## Fe₂PdCo₃ in P3m1
PBEsol results
density of states within about 0.2 eV of the Fermi energy: 1.001 states/eV per atom
DOS spin polarization near E_F: -64.66 %
largest local magnetic moment (spin contribution): 2.580 Bohr magnetons

## Ag₃Ca₃P₂As in P6̄, -3% uniaxial deformation along [11̄00], cell otherwise fixed
PBEsol results
strain energy per atom: 8.199 meV atom⁻¹
longitudinal stress in uniaxial tension (+) or compression (−): -4.501 GPa

## Al₂In₂PSb₃ in R3m
LDA results
volumetric mass density: 4.898 g/cc
mean nearest-neighbour (NN) spacing: 2.596 Å
unit-cell parameter a: 4.329 Å
lattice constant c: 42.61 Å
average nearest-neighbor distance at the 4-coordinate P site: 2.516 Å

## NbTiCrN₃ in P3m1, -2% isotropic strain within the (0001) plane
optB88-vdW results
net magnetic moment μ: 0.37 Bohr magnetons per atom

## MnCr2O4 in Fd-3m
rSCAN results
computed E_gap: 1.86 eV
measured: band gap 2.5 eV (single crystal, 10 K, optical conductivity onset from reflectivity)

## dhcp Ag
PET-OMat-S (machine-learned potential) results
isotropic shear modulus μ (Hill approximation): 25.60 GPa
Hill-averaged Young's modulus: 70.00 GPa
elastic stiffness constant C11: 123.3 GPa
elastic stiffness constant C12: 75.32 GPa
elastic stiffness constant C13: 64.89 GPa
elastic stiffness constant C33: 135.0 GPa
measured: Ag (fcc, Fm-3m): shear modulus 29 GPa, Young's modulus 76 GPa (annealed)

## GeSi₃C₃Sn in P3m1, +0.8% strain applied along the [112̄0] axis
PBE results
unit-cell parameter a: 3.404 Å
lattice constant c: 11.39 Å
volumetric mass density: 4.504 g/cc
mean nearest-neighbour (NN) spacing: 1.969 Å
shortest center-to-vertex distance in the Sn coordination polyhedron: 2.135 Å
longest center-to-vertex distance in the Sn coordination polyhedron: 2.137 Å

## CoTiGe in P6̄2m, +0.8% isotropic strain within the (0001) plane
PBEsol results
out-of-plane strain ε_⊥ for the (0001) orientation: -0.931 %

## ZnHgCd₃Te₅ in Cm
PBEsol results
frequency of the lowest Γ-point optical mode (negative values denote imaginary frequencies): 22.98 cm-1

## NbTaLi₂O₆ in P4/m, 5 GPa
PBE results
computed E_g^dir: 2.343 eV

## Sc2GaN3 in P-3m1
PBEsol results
bulk modulus K: 217 GPa

## PtSSe in P1
PBE+D3(BJ) results
volumetric mass density: 9.149 g/cc
mean nearest-neighbour (NN) spacing: 2.439 Å
unit-cell parameter a: 5.999 Å
unit-cell edge length b: 6.020 Å
lattice constant c: 7.354 Å

## BiFeSrPbO₆ in F4̄3m
PBEsol results
remark: not the ground state
largest local magnetic moment (spin contribution): 2.410 Bohr magnetons

## Bi₂O₂Se in I4/mmm, +1.5% strain applied along the [001] axis
HSE06@PBE results
computed E_gap: 1.24 eV

## BiGa₄As₂Sb in Pmm2
PBEsol results
atomic volume: 26.2 A^3/atom

## PtZrS₄, ultrathin sheet, ΔL/L_0 = +2% along the in-plane direction orthogonal to a shortest lattice vector, other dimensions clamped
HSE06@PBE results
electron affinity: 4.94 eV